Simulation summary

According to DFT (r2SCAN), the (01-12) surface of corundum-type V2O3 (space group R-3c) (remark: on (01−12), next to O and V) has an energy of H2's fragments side by side in r2SCAN of 0.31 eV.
According to DFT (r2SCAN), STAS (TaAl3Sr3Si2O14) has a net magnetic moment of 0.00 μB per atom.
At the DFT (r2SCAN) level, Ru3Pt2 (space group P4/nmm) shows a formation energy of -0.03 eV per atom.
According to DFT-PBEsol, hexagonal MgB2 has a volume of 9.5 Å³ per atom. Experimentally, it has a volume of 9.68 Å³/atom (diffraction).
At the DFT (r2SCAN) level, the (0 0 1) facet of CuTiMg (space group P4/nmm) shows a work function of 3.97 eV.
According to DFT (r2SCAN), ThLa3O6I (space group C2/m) has a volume of 20.7 Å³ per atom.
At the DFT (r2SCAN) level, the (1 0 0) facet of InNi4Sc (space group F-43m) (ISPIN = 1) shows a surface energy of 1.89 J/m².
According to DFT (r2SCAN), Ni5Ir2Al5Si3 (space group R3m) has a shear modulus of 57 GPa and a Young's modulus of 155 GPa.
According to the study of doping limits (r²SCAN, against HSE06's band edges), delafossite ScCuO2 (space group R-3m) has a p-type doping limit above the valence-band top of -0.48 eV and a n-type doping limit below the conduction-band bottom of 1.68 eV.
According to DFT (r2SCAN), GaNdSrO4 (space group Pna21) has a density-of-states mass of the electrons of 0.66 mₑ, a density-of-states mass of the holes of 6.17 mₑ, a mean hole mass in r2SCAN of 2.15 mₑ, an electrons' least distance to the next band, among the states near their edge of 0.13 eV, an electron mass in the lightest direction of 0.56 mₑ and an electron mass in the heaviest direction of 0.82 mₑ.
According to r²SCAN+U+rVV10, CoAgO2 (space group P63/mmc) has a bulk modulus of 195 GPa.
At the DFT (r2SCAN) level, TaAlN2 (space group P63/mmc) shows a density of 10.42 g/cm³, an energy above competing phases of 112 meV/atom and a cohesive energy of 6.65 eV/atom.